- orthorhombic Cu<sub>2</sub>NiO<sub>3</sub> [Pmmn]: r2SCAN+U magnetic moment per atom 0.00 μB per atom
- trigonal Ge<sub>2</sub>Sb<sub>2</sub>Se<sub>5</sub> [P-3m1]: HSE calculated E<sub>g</sub>^dir 0.46 eV
- Rb2Se2 [P-62m]: HSE calculated energy band gap 1.90 eV
- tetragonal NaAlS<sub>2</sub> [I-42d]: r²SCAN heat of formation -1.42 eV/atom
- SrAuIn3 [I4mm]: r²SCAN V/N 26.4 A^3/atom
- monoclinic ZnCrO(AsO<sub>4</sub>) [C2/c]: r2SCAN+U max. atomic moment 2.36 Bohr magnetons, magnetization 0.00 T, energy of the lowest non-ferromagnetic order relative to the ferromagnetic state -16 meV per magnetic atom
- orthorhombic Ca(N<sub>3</sub>)<sub>2</sub> [Fddd]: HSE calculated E<sub>g</sub>^dir 4.77 eV
- CeFe2Al10 [Cmcm, orthorhombic]: r2SCAN+DMFT at 600 K with a fixed double counting and no 4f levels on trivalent Ce DMFT magnetic-ion character of the band-edge states (lesser of the two edge values, 0 if there is no gap or a broad band defines it) 0.00 %
- rhombohedral Sb<sub>4</sub>Te<sub>3</sub> [R-3m]: r2SCAN+D4 shear modulus 21 GPa, tensile modulus 51 GPa
- tetragonal Sc<sub>4</sub>HfN<sub>4</sub> [I4/m]: r²SCAN magnetic moment per atom 0.00 μB per atom
- LuMn5Al7 [Imm2]: r2SCAN+DMFT at 600 K with a fixed double counting DMFT magnetic-ion character of the band-edge states (lesser of the two edge values, 0 if there is no gap or a broad band defines it) 0.00 %, DMFT average long-lived local moment per Mn atom 1.39 Bohr magnetons
- orthorhombic P<sub>4</sub>Se<sub>5</sub> [Pna2<sub>1</sub>], (013) surface plane: r2SCAN+D4 surface energy γ 0.19 J m-2
- hexagonal MnNiGe [P6<sub>3</sub>/mmc]: r²SCAN V/N 13.1 A^3/atom
- Ti2Fe4Al3 [P-3m1]: r²SCAN V/N 12.6 A^3/atom
- monoclinic Cu<sub>2</sub>B<sub>2</sub>Se<sub>3</sub>S [C2]: r²SCAN incompressibility 103 GPa
- hexagonal TmMnGe [P-62m]: r²SCAN V/N 19.1 A^3/atom [expt.: volume = 19.01 Å³/atom (diffraction)]
- orthorhombic BaCdS<sub>2</sub> [Pnma], (101) surface plane: r²SCAN VBM depth below vacuum 4.89 eV
- monoclinic Sr<sub>2</sub>Sc<sub>2</sub>O<sub>5</sub> [C2/m]: r²SCAN incompressibility 88 GPa
- cubic Th<sub>2</sub>C [Fd-3m], ISPIN = 1: r²SCAN V/N 25.2 A^3/atom
- hexagonal Ti<sub>3</sub>GeN<sub>2</sub> [P6<sub>3</sub>/mmc], (10-12) surface plane: r²SCAN vacuum work function 3.52 eV
- wurtzite AlN: r²SCAN shear modulus 133 GPa, tensile modulus 329 GPa [expt.: shear modulus = 127 GPa (typical polycrystalline ceramic, density 3.23 g/cm3), Young's modulus = 300 GPa (wurtzite, ceramic)]
- orthorhombic RbOH [Cmc2<sub>1</sub>]: HSE calculated E<sub>g</sub>^dir 5.32 eV
- Li2BaSiTe4 [I-42m]: r2SCAN+rVV10 density 4.59 g cm⁻³, decomposition energy (negative if stable) -16 meV atom⁻¹, E<sub>coh</sub> 3.58 eV/atom
- Sc2SnSb [R-3m]: r²SCAN density 5.38 g cm⁻³, E<sub>coh</sub> 4.23 eV/atom, density of states at the Fermi level 0.447 per eV per atom